DFT results

Within PET-OMat, Reuss's bound at 300 K (on a structure that the potential relaxed and DFT didn't), La₆Al₂As₇ (space group R3̄, rhombohedral) is found to have a Reuss bulk modulus at 300 K from a machine-learning interatomic potential of 65 GPa.

Cd₄CoI₁₀ (space group I4̄, tetragonal) was studied in PET-OMat, Reuss's bound at 300 K, on a structure that the potential relaxed and DFT didn't, where its Reuss bulk modulus at 300 K from a machine-learning interatomic potential equals 1.1 GPa.

Within a learned potential, Reuss's bound at 300 K, on a structure that the potential relaxed and DFT didn't, Ba₂BiI (space group R3̄m, rhombohedral) is found to have a Reuss bulk modulus at 300 K from a machine-learning interatomic potential of 20.1 GPa.

Within a learned potential, Reuss's bound at 300 K, on a structure that the potential relaxed and DFT didn't, HgSc₂Se₄ (space group Fd3̄m, cubic) is found to have a Reuss bulk modulus at 300 K from a machine-learning interatomic potential of 68.5 GPa.

CuCrO2 (space group R-3m) was studied in PET-OMat, Reuss's bound at 300 K (on a structure that the potential relaxed and DFT didn't), where its Reuss bulk modulus at 300 K from a machine-learning interatomic potential equals 135 GPa. Experiment gives it a bulk modulus of 156 GPa (delafossite, powder, 298 K, 3rd-order Birch-Murnaghan fit, high-pressure XRD).

Sm₂MoSiO₈ (space group I4̄m2, tetragonal) was studied in a learned potential, Reuss's bound at 300 K, on a structure that the potential relaxed and DFT didn't, where its Reuss bulk modulus at 300 K from a machine-learning interatomic potential equals 134.6 GPa.

Within a learned potential, Reuss's bound at 300 K, on a structure that the potential relaxed and DFT didn't, NaIn5Se5S3 (space group R3m) is found to have a Reuss bulk modulus at 300 K from a machine-learning interatomic potential of 58 GPa.

Sm₂GeMoO₈ (space group I4̄m2, tetragonal) was studied in a learned potential, Reuss's bound at 300 K, on a structure that the potential relaxed and DFT didn't, where its Reuss bulk modulus at 300 K from a machine-learning interatomic potential equals 130.1 GPa.

alpha-ThSiO₄ was studied in PET-MAD, Reuss's bound at 300 K (on a structure that the potential relaxed and DFT didn't), where its Reuss bulk modulus at 300 K from a machine-learning interatomic potential equals 161 GPa.

Y₃Tc₅NiSi₆ (space group F222, orthorhombic) was studied in PET-OMAD, Reuss's bound at 300 K (on a structure that the potential relaxed and DFT didn't), where its Reuss bulk modulus at 300 K from a machine-learning interatomic potential equals 138 GPa.

PbCd4HfO8 (space group P2/m) was studied in PET-OMAD, Reuss's bound at 300 K (on a structure that the potential relaxed and DFT didn't), where its Reuss bulk modulus at 300 K from a machine-learning interatomic potential equals 124 GPa.

RbK₃Pd₂C₄ (space group P3m1, trigonal) was studied in a learned potential, Reuss's bound at 300 K, on a structure that the potential relaxed and DFT didn't, where its Reuss bulk modulus at 300 K from a machine-learning interatomic potential equals 26.5 GPa.

Rb₂NaGdCl₆ (space group P2₁/c, monoclinic) was studied in PET-OMat, Reuss's bound at 300 K (on a structure that the potential relaxed and DFT didn't), where its Reuss bulk modulus at 300 K from a machine-learning interatomic potential equals 15 GPa.

Within PET-OMat, Reuss's bound at 300 K (on a structure that the potential relaxed and DFT didn't), MnO (space group P6₃/mmc, hexagonal) is found to have a Reuss bulk modulus at 300 K from a machine-learning interatomic potential of 134 GPa. Experimentally, MnO (Fm-3m) has a bulk modulus of 148 GPa (350 K, adiabatic).

Within a learned potential, Reuss's bound at 300 K, on a structure that the potential relaxed and DFT didn't, L12 Zr₃In is found to have a Reuss bulk modulus at 300 K from a machine-learning interatomic potential of 101.8 GPa.

Within PET-OMat, Reuss's bound at 300 K (on a structure that the potential relaxed and DFT didn't), FePO₄ (space group I4̄, tetragonal) is found to have a Reuss bulk modulus at 300 K from a machine-learning interatomic potential of 17 GPa. Experimentally, FePO4 (P3121) has a bulk modulus of 24.2 GPa (high-pressure neutron powder diffraction).

Mg(BF₄)I (space group P4₂/ncm, tetragonal) was studied in a learned potential, Reuss's bound at 300 K, on a structure that the potential relaxed and DFT didn't, where its Reuss bulk modulus at 300 K from a machine-learning interatomic potential equals 31.9 GPa.

Within PET-OMAD, Reuss's bound at 300 K (on a structure that the potential relaxed and DFT didn't), BaCu₂O₂ (space group I4₁/amd, tetragonal) is found to have a Reuss bulk modulus at 300 K from a machine-learning interatomic potential of 68 GPa.